At the PBE level, a 2D form of TiNiCdTe$_4$ (remark: doubtful) shows a workfunction of 4.61 eV. At the LDA level, SnPdNi$_2$ in Fm-3m shows a volume of 13.2 Å^3/atom. At the MACE-MPA-0 (machine-learned potential) level, NbBiBa$_2$O$_6$ in Amm2 (remark: without LO-TO splitting) shows a highest phonon wavenumber at q = 0 (without LO–TO splitting) of 705 cm-1. At the PBE+D3(BJ) level, WS3 in P6/mmm shows a density of electronic states g(E) within roughly 0.4 eV on either side of the Fermi level of 0.533 states/eV per atom. At the PBEsol level, Mn$_2$Na$_2$AsSb in P4mm shows a volume of 20.9 Å^3/atom. At the PBE+D3(BJ) level, In$_2$SeS in P-3m1 shows a density of 5.071 g/cm³, a mean NN distance of 2.598 Å, an a of 3.957 Å, a unit-cell edge length c of 16.45 Å and an average distance from the In site to its 4 nearest neighbors of 2.647 Å. At the PBEsol level, GaB5P6 in Cm (+1.5% biaxial strain in the (001) plane) (remark: doubtful: the gap is so narrow that the bands may be crossed or inverted) shows a calculated band gap of 0.09 eV. According to PBE, Ba$_2$InTaO$_6$ (barium indium tantalate) in P4/mmm has a volume of 14.9 Å^3/atom. According to HSE06, a 2D form of Ge$_2$SSe (strained +1% along both in-plane axes) has a valence band maximum below the vacuum level of 4.71 eV. At the WC level, TiO$_2$ (titania) in Pnma (remark: doubtful: it includes the strain energy of another functional's geometry) shows a relative energy (rutile phase = 0) of 36.86 meV atom⁻¹. According to GW (G0W0 from PBEsol), In$_3$ScN$_4$ in Pm-3m has a calculated band gap of 0.72 eV. According to PBE, MgGeN$_2$ (magnesium germanium nitride) in R3m (remark: doubtful: the gap is so narrow that the bands may be inverted) has an effective mass of electrons of 0.12 m₀. At the HSE06 level, La2YScO6 in Amm2 (at 10 GPa) shows a calculated band gap of 4.94 eV. At the PBEsol level, SnHg$_2$NiLi$_4$ in R3m (ε_[0001] = -0.8%, uniaxial) shows a volume of 16.0 Å^3/atom. At the LDA level, ZrAl$_2$BaO$_6$ in P4/mmm shows a hole effective mass m$_h$* harmonically averaged over directions of 1.900 m₀. At the r2SCAN level, Zn$_3$HgS$_2$Se$_2$ in Pmm2 shows an a of 3.969 Å, a unit cell dimension b of 3.996 Å, a unit-cell edge length c of 11.42 Å, a density of 5.672 g/cm³ and a mean NN distance of 2.406 Å. According to PBE, Ag$_2$CuTeS$_3$Br in Cm has an E$_{form}$ of -0.16 eV per atom. At the PBEsol level, TiVCSn in P3m1 (constrained to the GeVCSn lattice) shows a calculated band gap of 0.00 eV. At the PBEsol level, Sn$_2$LaKO$_6$ in P4/mmm (remark: doubtful) shows a hole effective mass m$_h$* harmonically averaged over directions of 2.032 m₀, a G$_{VRH}$ of 87.93 GPa, a Young's modulus E in the Hill approximation of 222.3 GPa, a ν (Hill average) of 0.264, a v$_L$ (polycrystal) of 6.573 km/s and an aggregate shear-wave velocity V$_S$ of 3.720 km/s. According to PBE, CoPtPdNi in Cmmm (+0.5% uniaxial strain along [001]) has a magnetization M of 0.80 μ_B/atom. At the LDA level, Ca$_3$SiGe$_5$ in R3 (-1.6% equibiaxial strain in (0001)) shows a density of electronic states g(E) within roughly 0.2 eV on either side of the Fermi level of 0.109 states/eV per atom. According to PET-OMat-S (machine-learned potential), Al$_2$CuAg in Fm-3m has a volume of 15.0 Å^3/atom. According to r2SCAN, K2TaNbO6 in C2 has an E$_{form}$ of -2.78 eV per atom. According to PBE, CsCl-type AuLu has a Θ$_D$ (elastic) of 196.2 K. According to optB88-vdW, ReZrS$_3$Te in P3m1 (ε$_{biax}$ = +2.4% in the (0001) plane, all other strains zero) has a calculated band gap of 0.00 eV. At the PBEsol level, AuCu$_2$ in P6$_3$/mmc (under 6 GPa) (remark: doubtful) shows a density of 13.63 g/cm³. At the PBEsol level, 3R-cuprous aluminate (ε$_{biax}$ = +1.6% in the (0001) plane, all other strains zero) (remark: without LO-TO splitting) shows a highest phonon wavenumber at q = 0 (without LO–TO splitting) of 734 cm-1. Experimentally, unstrained CuAlO2 (rhombohedral delafossite, R-3m) has a highest zone-centre phonon of 767.2 cm⁻¹ (Raman spectroscopy). According to MACE-MPA-0 (machine-learned potential), a 2D form of Hf$_2$SSe$_2$Te (strained +1.6% along both in-plane axes) has an energy relative to the unstrained structure of 4.454 meV atom⁻¹ and an avg. in-plane σ$_{2D}$ (tension > 0) of 1.034 N/m. At the PBEsol level, V$_2$TiHfO$_8$ in C222 (remark: doubtful) shows a density of electronic states g(E) within roughly 0.4 eV on either side of the Fermi level of 0.429 states/eV per atom and a spin polarisation near the Fermi level of 89.13 %. At the GW (G0W0 from PBE) level, galena (PbS) in Fm-3m shows a calculated direct band gap of 0.711 eV. When it is measured, the smallest direct gap is 0.41 eV (rocksalt, 300 K). At the PBE level, GaAuTe$_2$ in P4/nmm (+3% equibiaxial strain in (001)) shows a strain perpendicular to the (001) plane of -1.292 %. According to rev-vdW-DF2, a 2D form of MoWSe$_4$ has a calculated direct band gap of 1.482 eV.